Calculated properties

Sc2SiGeO7 (Cm, no. 8) (-0.75% biaxial strain in the (001) plane) was studied in DFT (LDA), where its calculated band gap equals 4.40 eV.
Within DFT-r2SCAN, NbPtAl2 (P4/mmm, no. 123) (+1.5% uniaxial strain along [001]) is found to have a mean transverse strain of -0.659 %.
Within DFT-PBEsol, Mg2PdNi (P4/mmm, no. 123) is found to have an energy of formation of -0.39 eV per atom.
ordered TiS1.25Se0.75 (Pm, no. 6) was studied in rVV10, where its lowest optical phonon at the zone centre (negative if imaginary) equals -76.10 cm⁻¹.
BaO3 (Aea2, no. 41) (at 10 GPa) was studied in MACE-MPA-0 (machine-learned potential) (remark: doubtful: it relaxed to a cell whose proportions differ from the given one's by over 8%), where its lowest optical phonon at the zone centre (negative if imaginary) equals -32.10 cm⁻¹.
ZrPtGe (F-43m) was studied in DFT-HSE06, where its volume equals 19.4 Å³ per atom. Experimentally, ZrPtGe (Pnma) has a volume of 16.91 Å³/atom (295 K, diffraction).
Within BLYP, LaAuO2 (R-3m, no. 166) (+0.5% biaxial strain in the (0001) plane) is found to have an energy relative to the unstrained cell of 0.486 meV/atom and a mean in-plane stress, positive in tension of 0.732 GPa.
Within r²SCAN+rVV10, MgBiSbF12 (P1, no. 1) is found to have an energy of formation of -2.60 eV per atom.